{"formula": "RbAlO2", "sg": "Pna21", "case": "(010) surface, 4.0 Å film", "xc": "PBE+D3(BJ)", "theoretical minimum vertical band gap [eV]": 2.286}
{"formula": "HfSnO4", "sg": "C2/m", "xc": "DFT-PBE", "theoretical minimum vertical band gap [eV]": 2.833}
{"formula": "Hg4ZnSe5", "sg": "R3m", "case": "(11-20)-oriented surface, 6.4 Å thick layer", "xc": "RPBE", "theoretical minimum vertical band gap [eV]": 1.331}
{"formula": "Ga2AlPAs2", "sg": "Imm2", "xc": "DFT-PBE", "theoretical minimum vertical band gap [eV]": 1.071}
{"formula": "CdZnTe2", "sg": "R3m", "case": "(11-20)-oriented surface, 6.8 Å thick layer", "xc": "HSE06@PBE", "theoretical minimum vertical band gap [eV]": 2.255}
{"formula": "magnesium monoxide (MgO)", "case": "(110)-oriented surface, 6.0 Å thick layer", "xc": "PBE0@PBE", "theoretical minimum vertical band gap [eV]": 4.278, "experimental value": "bulk MgO (Fm-3m): band gap 7.8 eV (direct)"}
{"formula": "Sc2InN3", "case": "(001) film, thickness ≈ 10 Å, indexed as {110} in the underlying cubic cell, Al substituted for the outermost Sc", "xc": "hybrid DFT (HSE06)", "theoretical minimum vertical band gap [eV]": 0.983}
{"formula": "TiSiC2", "sg": "R3m", "case": "(11-20)-oriented surface, 4.8 Å thick layer", "xc": "DFT-PBEsol", "remark": "doubtful: the gap is so narrow that the bands may be crossed or inverted", "theoretical minimum vertical band gap [eV]": 0.224}
{"formula": "rutile germanium oxide", "sg": "P4_2/mnm", "case": "(101)-oriented surface, 9.7 Å thick layer", "xc": "DFT-PBEsol", "theoretical minimum vertical band gap [eV]": 1.515, "experimental value": "bulk GeO2 (rutile, P42/mnm): band gap 4.68 eV"}
{"formula": "antifluorite Na2Se", "sg": "Fm-3m", "xc": "GLLB-SC", "theoretical minimum vertical band gap [eV]": 4.755}
{"formula": "SnSi3", "sg": "R3m", "case": "(11-20)-oriented surface, H-terminated 4.0 Å slab", "xc": "HSE06@PBE", "theoretical minimum vertical band gap [eV]": 2.721}
{"formula": "SnGeO4", "sg": "Cmmm", "case": "(010)-oriented surface, 13.3 Å thick layer", "xc": "PBE+D3", "theoretical minimum vertical band gap [eV]": 0.674}
{"formula": "SnSiO4", "sg": "Cmmm", "case": "(010)-oriented surface, 16.1 Å thick layer", "xc": "HSE06@PBE", "theoretical minimum vertical band gap [eV]": 3.342}
{"formula": "Ga2AlN3", "sg": "P3m1", "case": "(11-20)-oriented surface, 9.5 Å thick layer", "xc": "hybrid DFT (HSE06)", "theoretical minimum vertical band gap [eV]": 3.026, "experimental value": "Ga2AlN3 (alloy, P63mc): band gap 4.09 eV (film, photoluminescence peak)"}
{"formula": "indium(II) sulfide (InS)", "sg": "P-6m2", "case": "sheet, 1-layer", "xc": "HSEsol", "theoretical minimum vertical band gap [eV]": 2.836, "experimental value": "bulk InS (β, orthorhombic): smallest direct gap 2.58 eV"}
{"formula": "AsP", "case": "(11-20) film, thickness t ≈ 9 Å", "xc": "hybrid DFT (HSE06)", "theoretical minimum vertical band gap [eV]": 0.573}
{"formula": "BaNCSCl", "sg": "P2_1/m", "case": "(010)-oriented surface, 6.9 Å thick layer", "xc": "DFT (r2SCAN)", "theoretical minimum vertical band gap [eV]": 4.316}
{"formula": "BaHCl", "sg": "P4/nmm", "case": "(100) surface, 8.7 Å film", "xc": "DFT-PBE", "theoretical minimum vertical band gap [eV]": 3.613}
{"formula": "H2ZnO2", "sg": "P-3m1", "case": "sheet, 4L", "xc": "HSE06@PBE", "theoretical minimum vertical band gap [eV]": 4.309}
{"formula": "WMoSeTe3", "sg": "C2/m", "xc": "HSE06@PBE", "theoretical minimum vertical band gap [eV]": 1.447}
{"formula": "Al3P2As", "sg": "P3m1", "case": "(11-20)-oriented surface, 3.9 Å thick layer", "xc": "DFT-PBE", "theoretical minimum vertical band gap [eV]": 2.283}
{"formula": "SrSnSe2", "sg": "R-3m", "xc": "HSE06@PBE", "theoretical minimum vertical band gap [eV]": 1.618}
{"formula": "Cd2Zn2SeTe3", "sg": "R3m", "case": "(11-20) surface, 8.9 Å film", "xc": "DFT-PBE", "theoretical minimum vertical band gap [eV]": 1.419}
{"formula": "muriate of potash (KCl)", "case": "(001)-oriented surface, 9.4 Å thick layer", "xc": "DFT (r2SCAN)", "theoretical minimum vertical band gap [eV]": 5.795, "experimental value": "bulk KCl (Fm-3m): band gap 8.2 eV"}